Simulation summary

formula & symmetry & system & measured & functional & volume [Å³/atom] \\
\hline
ordered Ta0.5Nb0.5P & Imm2, #44 & +3% biaxial strain in the (100) plane & - & PET-OMat-S+D3(BJ) (machine-learned potential) & 16.1 \\
BaCaZrTiO6 & F-43m, #216 & - & - & SevenNet-l3i5+D3(BJ) (machine-learned potential) & 13.4 \\
AlBNP & P-6m2 & -3% uniaxial strain along [11-20] & - & PET-MAD-S 1.6+D3(BJ) (machine-learned potential) & 14.0 \\
ordered Sc0.5Al0.5N & P4/mmm, #123 & - & - & LDA & 9.7 \\
VSiC2 & P3m1 & - & - & GGA-PBEsol & 10.8 \\
Cd2Sn4S3Se3 & P2/m & +3% biaxial strain in the (100) plane & - & PET-OMAD-S (machine-learned potential) & 24.3 \\
ordered HgSe0.25Te0.75 & P-4m2, #115 & - & - & Stillinger-Weber (force field) & 32.3 \\
tantalum niobium nitride (TaNb2N3) & Cm, #8 & +3% biaxial strain in the (001) plane & - & PET-OMAD-S (machine-learned potential) & 11.1 \\
Hf3S4Se2 & P-3m1, #164 & +1% biaxial strain in the (0001) plane & - & rev-vdW-DF2 & 23.3 \\
cuprostibite (Cu2Sb) & - & - & volume 16.28 Å³/atom (diffraction) & PET-OMat-S (machine-learned potential) & 16.5 \\
cesium copper iodide (CsCu2I3) & Cmcm, #63 & - & volume 34.94 Å³/atom (diffraction) & AM05 & 35.2 \\
Hg6S5Te & P3m1, #156 & - & - & MACE-MPA-0 (machine-learned potential) & 28.7 \\
Mg2SiGeO6 & Cm, #8 & - & - & MACE-MPA-0+D3(BJ) (machine-learned potential) & 9.7 \\
Mg2Cd4Se3Te3 & P3m1, #156 & - & - & GGA-PBEsol & 30.4 \\
cesium lithium indium iodide (Cs2LiInI6) & P4/mmm, #123 & - & - & MACE-MPA-0 (machine-learned potential) & 45.7 \\
Mg3Sb2 & P-3m1 & -1% biaxial strain in the (11-20) plane & unstrained Mg3Sb2 (P-3m1): volume 26.18 Å³/atom (diffraction) & r²SCAN & 25.9 \\